DFT results

Task: estimate the r2SCAN+U result for TiO in P-62m.
Answer: mean linear thermal expansion at 300 K 8.9 ppm/K, mean linear thermal expansion from 300 to 1000 K 10.9 ppm/K, fully quasi harmonic thermal expansion at 300 K 9.3 ppm/K, electrons part of thermal expansion 0.1 ppm/K, mean Gruneisen parameter at 300 K 1.63 and thermal pressure at 300 K 4.8 MPa/K
Measurements on TiO (phase not stated) find a linear thermal expansion coefficient of 9 10⁻⁶/K.

Task: estimate the r2SCAN meta-GGA result for TiAl3 in I4/mmm.
Answer: mean linear thermal expansion at 300 K 10.3 ppm/K, mean linear thermal expansion from 300 to 1000 K 11.5 ppm/K, fully quasi harmonic thermal expansion at 300 K 10.8 ppm/K, electrons part of thermal expansion 0.1 ppm/K, mean Gruneisen parameter at 300 K 1.50 and thermal pressure at 300 K 3.5 MPa/K

Task: estimate the r2SCAN meta-GGA result for MnP-type PdSi.
Answer: mean linear thermal expansion at 300 K 10.0 ppm/K, fully quasi harmonic thermal expansion at 300 K 10.6 ppm/K, mean Gruneisen parameter at 300 K 1.84, thermal pressure at 300 K 4.7 MPa/K, zero point swelling 0.49 % of volume and volume at 300 K 14.92 Å³/atom
Measurements on it find a linear thermal expansion coefficient of 16 10⁻⁶/K and a volume of 14.51 Å³/atom (diffraction).

Task: estimate the r2SCAN meta-GGA result for α-CdP$_2$.
Answer: mean linear thermal expansion at 300 K 6.7 ppm/K, mean linear thermal expansion from 300 to 1000 K 7.6 ppm/K, fully quasi harmonic thermal expansion at 300 K 6.9 ppm/K, mean Gruneisen parameter at 300 K 0.79, thermal pressure at 300 K 1.2 MPa/K and zero point swelling 0.49 % of volume

Q: What does r2SCAN+U give for FeO in C2/c?
A: The mean linear thermal expansion at 300 K is 11.0 ppm/K, the mean linear thermal expansion from 300 to 1000 K is 12.3 ppm/K, the fully quasi harmonic thermal expansion at 300 K is 11.8 ppm/K, the mean Gruneisen parameter at 300 K is 1.51, the thermal pressure at 300 K is 5.1 MPa/K and the zero point swelling is 0.75 % of volume.
In the lab, FeO (Fm-3m) shows a linear thermal expansion coefficient of 12.2 10⁻⁶/K (mean).

Q: What does r2SCAN meta-GGA give for Nb$_{10}$Si$_6$C in P$\bar{3}$1m?
A: The mean linear thermal expansion at 300 K is 6.3 ppm/K, the mean linear thermal expansion from 300 to 1000 K is 6.9 ppm/K, the fully quasi harmonic thermal expansion at 300 K is 6.5 ppm/K, the mean Gruneisen parameter at 300 K is 1.65, the thermal pressure at 300 K is 3.9 MPa/K and the zero point swelling is 0.39 % of volume.

Task: estimate the r2SCAN meta-GGA result for dolomite-type SrSn(BO$_3$)$_2$.
Answer: mean linear thermal expansion at 300 K 4.5 ppm/K, mean linear thermal expansion from 300 to 1000 K 5.7 ppm/K, fully quasi harmonic thermal expansion at 300 K 4.5 ppm/K, mean Gruneisen parameter at 300 K 0.64, thermal pressure at 300 K 1.4 MPa/K and zero point swelling 0.67 % of volume

Task: estimate the r2SCAN+U result for triple perovskite Ba$_3$NiNb$_2$O$_9$.
Answer: mean linear thermal expansion at 300 K 10.1 ppm/K, mean linear thermal expansion from 300 to 1000 K 11.2 ppm/K, fully quasi harmonic thermal expansion at 300 K 10.7 ppm/K, mean Gruneisen parameter at 300 K 1.78, thermal pressure at 300 K 4.4 MPa/K and zero point swelling 0.65 % of volume

Task: estimate the r2SCAN meta-GGA result for OII-HfO$_2$.
Answer: mean linear thermal expansion at 300 K 8.4 ppm/K, mean linear thermal expansion from 300 to 1000 K 9.7 ppm/K, fully quasi harmonic thermal expansion at 300 K 8.9 ppm/K, mean Gruneisen parameter at 300 K 1.91, thermal pressure at 300 K 6.0 MPa/K and zero point swelling 0.69 % of volume
Experiment gives HfO2 (monoclinic, P21/c) a linear thermal expansion coefficient of 5.85 10⁻⁶/K (298 to 1273 K).

Q: What does r2SCAN meta-GGA give for monazite LaPO$_4$?
A: The mean linear thermal expansion at 300 K is 7.8 ppm/K, the mean linear thermal expansion from 300 to 1000 K is 8.8 ppm/K, the fully quasi harmonic thermal expansion at 300 K is 8.1 ppm/K, the mean Gruneisen parameter at 300 K is 1.18, the thermal pressure at 300 K is 2.6 MPa/K and the zero point swelling is 0.63 % of volume.
Experiment gives it a linear thermal expansion coefficient of 10 10⁻⁶/K (monazite, dilatometry).

Task: estimate the r2SCAN meta-GGA result for Y$_2$FeC$_4$ in Ibam.
Answer: mean linear thermal expansion at 300 K 7.1 ppm/K, mean linear thermal expansion from 300 to 1000 K 8.3 ppm/K, fully quasi harmonic thermal expansion at 300 K 7.3 ppm/K, mean Gruneisen parameter at 300 K 1.32, thermal pressure at 300 K 3.0 MPa/K and zero point swelling 0.71 % of volume

Q: What does r2SCAN meta-GGA give for δ-FeAl$_3$Si$_2$ in Pbcn?
A: The mean linear thermal expansion at 300 K is 10.4 ppm/K, the mean linear thermal expansion from 300 to 1000 K is 11.6 ppm/K, the fully quasi harmonic thermal expansion at 300 K is 10.9 ppm/K, the mean Gruneisen parameter at 300 K is 1.52, the thermal pressure at 300 K is 3.8 MPa/K and the zero point swelling is 0.71 % of volume.

Task: estimate the r2SCAN meta-GGA result for perovskite CaNbO$_3$.
Answer: mean linear thermal expansion at 300 K 8.3 ppm/K, mean linear thermal expansion from 300 to 1000 K 9.6 ppm/K, fully quasi harmonic thermal expansion at 300 K 8.7 ppm/K, mean Gruneisen parameter at 300 K 1.59, thermal pressure at 300 K 4.4 MPa/K and zero point swelling 0.67 % of volume

Task: estimate the r2SCAN meta-GGA result for RhO2 in P42/mnm.
Answer: mean linear thermal expansion at 300 K 3.9 ppm/K, mean linear thermal expansion from 300 to 1000 K 5.3 ppm/K, fully quasi harmonic thermal expansion at 300 K 4.0 ppm/K, electrons part of thermal expansion -0.2 ppm/K, mean Gruneisen parameter at 300 K 1.01 and thermal pressure at 300 K 2.9 MPa/K

Q: What does r2SCAN meta-GGA give for fcc Au?
A: The mean linear thermal expansion at 300 K is 18.8 ppm/K, the fully quasi harmonic thermal expansion at 300 K is 23.0 ppm/K, the mean Gruneisen parameter at 300 K is 3.64, the thermal pressure at 300 K is 8.5 MPa/K, the zero point swelling is 0.32 % of volume and the volume at 300 K is 17.84 Å³/atom.
As measured, Au (Fm-3m) has a linear thermal expansion coefficient of 14.1 10⁻⁶/K (293 K, selected literature value), a Grüneisen parameter of 3.05 (at normal volume (V/V0 = 1)) and a volume of 16.96 Å³/atom (diffraction).

Q: What does r2SCAN meta-GGA give for C40 NbSi$_2$ in P6$_2$22?
A: The mean linear thermal expansion at 300 K is 7.4 ppm/K, the mean linear thermal expansion from 300 to 1000 K is 8.2 ppm/K, the fully quasi harmonic thermal expansion at 300 K is 7.6 ppm/K, the mean Gruneisen parameter at 300 K is 1.60, the thermal pressure at 300 K is 4.0 MPa/K and the zero point swelling is 0.50 % of volume.
Experiment gives it a linear thermal expansion coefficient of 11.7 10⁻⁶/K (hexagonal).

Q: What does r2SCAN meta-GGA give for Cu$_4$O$_3$ in I4$_1$/amd?
A: The mean linear thermal expansion at 300 K is 4.7 ppm/K, the mean linear thermal expansion from 300 to 1000 K is 6.2 ppm/K, the fully quasi harmonic thermal expansion at 300 K is 4.8 ppm/K, the mean Gruneisen parameter at 300 K is 0.65, the thermal pressure at 300 K is 1.8 MPa/K and the zero point swelling is 0.69 % of volume.

Q: What does r2SCAN meta-GGA give for orthorhombic perovskite CaRuO$_3$?
A: The mean linear thermal expansion at 300 K is 8.6 ppm/K, the mean linear thermal expansion from 300 to 1000 K is 10.3 ppm/K, the fully quasi harmonic thermal expansion at 300 K is 9.0 ppm/K, the electrons part of thermal expansion is 0.1 ppm/K, the mean Gruneisen parameter at 300 K is 1.64 and the thermal pressure at 300 K is 4.8 MPa/K.

Q: What does r2SCAN meta-GGA give for Al$_2$Ge$_2$O$_7$ in C2/c?
A: The mean linear thermal expansion at 300 K is 2.6 ppm/K, the mean linear thermal expansion from 300 to 1000 K is 4.1 ppm/K, the fully quasi harmonic thermal expansion at 300 K is 2.6 ppm/K, the mean Gruneisen parameter at 300 K is 0.37, the thermal pressure at 300 K is 0.88 MPa/K and the zero point swelling is 0.71 % of volume.

Q: What does r2SCAN meta-GGA give for delta1-MoN?
A: The mean linear thermal expansion at 300 K is 7.8 ppm/K, the mean linear thermal expansion from 300 to 1000 K is 9.0 ppm/K, the fully quasi harmonic thermal expansion at 300 K is 8.3 ppm/K, the electrons part of thermal expansion is 0.1 ppm/K, the mean Gruneisen parameter at 300 K is 2.47 and the thermal pressure at 300 K is 8.3 MPa/K.

Q: What does r2SCAN meta-GGA give for BaCu$_2$O$_3$ in Cmmm?
A: The mean linear thermal expansion at 300 K is 11.5 ppm/K, the fully quasi harmonic thermal expansion at 300 K is 12.3 ppm/K, the mean Gruneisen parameter at 300 K is 1.23, the thermal pressure at 300 K is 2.9 MPa/K, the zero point swelling is 0.69 % of volume and the volume at 300 K is 15.13 Å³/atom.

Task: estimate the r2SCAN meta-GGA result for η-MgZn2 in P63/mmc.
Answer: mean linear thermal expansion at 300 K 21.0 ppm/K, fully quasi harmonic thermal expansion at 300 K 24.0 ppm/K, electrons part of thermal expansion 0.1 ppm/K, mean Gruneisen parameter at 300 K 1.87, thermal pressure at 300 K 4.6 MPa/K and zero point swelling 0.74 % of volume

Q: What does r2SCAN meta-GGA give for cubic ZrN?
A: The mean linear thermal expansion at 300 K is 6.7 ppm/K, the mean linear thermal expansion from 300 to 1000 K is 7.9 ppm/K, the fully quasi harmonic thermal expansion at 300 K is 6.9 ppm/K, the mean Gruneisen parameter at 300 K is 1.87, the thermal pressure at 300 K is 5.2 MPa/K and the zero point swelling is 0.59 % of volume.
Experimentally, it has a linear thermal expansion coefficient of 7.24 10⁻⁶/K (293 to 1373 K, 4.4% porosity).

Task: estimate the r2SCAN meta-GGA result for Al$_6$Ge$_5$ in R$\bar{3}$c.
Answer: mean linear thermal expansion at 300 K 8.6 ppm/K, mean linear thermal expansion from 300 to 1000 K 9.4 ppm/K, fully quasi harmonic thermal expansion at 300 K 8.9 ppm/K, mean Gruneisen parameter at 300 K 1.00, thermal pressure at 300 K 1.9 MPa/K and zero point swelling 0.53 % of volume

Q: What does r2SCAN+U give for Ca$_2$Mn$_3$O$_8$ in C2/m?
A: The mean linear thermal expansion at 300 K is 6.6 ppm/K, the mean linear thermal expansion from 300 to 1000 K is 8.3 ppm/K, the fully quasi harmonic thermal expansion at 300 K is 6.8 ppm/K, the mean Gruneisen parameter at 300 K is 1.05, the thermal pressure at 300 K is 2.7 MPa/K and the zero point swelling is 0.82 % of volume.

Task: estimate the r2SCAN meta-GGA result for chalcopyrite CuInS2 in I-42d.
Answer: mean linear thermal expansion at 300 K 9.1 ppm/K, mean linear thermal expansion from 300 to 1000 K 9.9 ppm/K, fully quasi harmonic thermal expansion at 300 K 9.6 ppm/K, mean Gruneisen parameter at 300 K 1.10, thermal pressure at 300 K 2.0 MPa/K and zero point swelling 0.55 % of volume

Task: estimate the r2SCAN+rVV10 result for W2SeS3 in P-6m2.
Answer: mean linear thermal expansion at 300 K 7.1 ppm/K, mean linear thermal expansion from 300 to 1000 K 7.6 ppm/K, fully quasi harmonic thermal expansion at 300 K 7.4 ppm/K, mean Gruneisen parameter at 300 K 0.44, thermal pressure at 300 K 0.83 MPa/K and zero point swelling 0.34 % of volume

Q: What does r2SCAN meta-GGA give for FeB in Cmcm?
A: The mean linear thermal expansion at 300 K is 7.3 ppm/K, the mean linear thermal expansion from 300 to 1000 K is 9.0 ppm/K, the fully quasi harmonic thermal expansion at 300 K is 7.5 ppm/K, the mean Gruneisen parameter at 300 K is 1.44, the thermal pressure at 300 K is 5.4 MPa/K and the zero point swelling is 0.84 % of volume.
In experiments on FeB (Pnma), the linear thermal expansion coefficient is 9.5 10⁻⁶/K (approximate, up to about 100 C).

Q: What does r2SCAN meta-GGA give for Sc5Ge3 in P63/mcm?
A: The mean linear thermal expansion at 300 K is 10.7 ppm/K, the mean linear thermal expansion from 300 to 1000 K is 11.5 ppm/K, the fully quasi harmonic thermal expansion at 300 K is 11.2 ppm/K, the electrons part of thermal expansion is 0.2 ppm/K, the mean Gruneisen parameter at 300 K is 1.44 and the thermal pressure at 300 K is 2.8 MPa/K.

Task: estimate the r2SCAN+rVV10 result for hexagonal GaTe in P6$_3$/mmc.
Answer: mean linear thermal expansion at 300 K 10.5 ppm/K, mean linear thermal expansion from 300 to 1000 K 10.8 ppm/K, mean Gruneisen parameter at 300 K 0.54, thermal pressure at 300 K 0.70 MPa/K, zero point swelling 0.29 % of volume and volume at 300 K 30.74 Å³/atom
Experiment gives GaTe (C2/m) a volume of 29.94 Å³/atom (diffraction).

Task: estimate the r2SCAN meta-GGA result for Pt in Fm$\bar{3}$m.
Answer: mean linear thermal expansion at 300 K 9.8 ppm/K, mean linear thermal expansion from 300 to 1000 K 10.2 ppm/K, fully quasi harmonic thermal expansion at 300 K 10.6 ppm/K, electrons part of thermal expansion 0.2 ppm/K, mean Gruneisen parameter at 300 K 2.85 and thermal pressure at 300 K 7.8 MPa/K
As measured, it has a linear thermal expansion coefficient of 8.82 10⁻⁶/K (cold worked) and a Grüneisen parameter of 2.54 (fcc, 298 K, from expansion, compressibility and heat capacity).

Task: estimate the r2SCAN meta-GGA result for hexagonal ZrO.
Answer: mean linear thermal expansion at 300 K 6.4 ppm/K, mean linear thermal expansion from 300 to 1000 K 7.6 ppm/K, fully quasi harmonic thermal expansion at 300 K 6.6 ppm/K, mean Gruneisen parameter at 300 K 1.53, thermal pressure at 300 K 3.9 MPa/K and zero point swelling 0.61 % of volume